First-principles data

Formula, Space group, observed, Method, Remark, Magnetic moment per atom [μB/atom]
FeAsTe, P21212, -, r2SCAN, -, 0.00
TcTi2O6, Pnnm, -, r2SCAN, -, 0.00
MoGaCuO5, Pbca, -, r2SCAN, -, 0.00
RuYSr3O6, R-3c, -, r2SCAN, the magnetic order is undecided, 0.09
Nb8Si, P4bm, -, r2SCAN, -, 0.00
Tl2PoTe3, R-3m, -, r2SCAN, -, 0.00
ScSi3, Cmcm, -, r2SCAN, -, 0.00
LiCuVO4, Imma, "saturation moment per atom = 0.1643 μB (single crystal, in a saturating field, along c, 1.3 K, pulsed-field magnetisation)", r2SCAN+U, -, 0.00
ordered Ti3Ga0.5Al0.5, Fm-3m, -, r2SCAN, -, 0.00
B2 NiHf, -, -, r2SCAN, -, 0.00
PdTaY2S6, P2_1/m, -, r2SCAN+rVV10, -, 0.00
RaLiCl3, Pnma, -, r2SCAN0, -, 0.00
ScZr4Ti3Fe16, P-43m, -, r2SCAN, -, 1.14
TiGa2ZnO6, Pna2_1, -, r2SCAN, -, 0.00
Li3S2, R-3, -, r2SCAN, -, 0.00
Fe2Ti4Mg, I4/mmm, -, r2SCAN, -, 0.00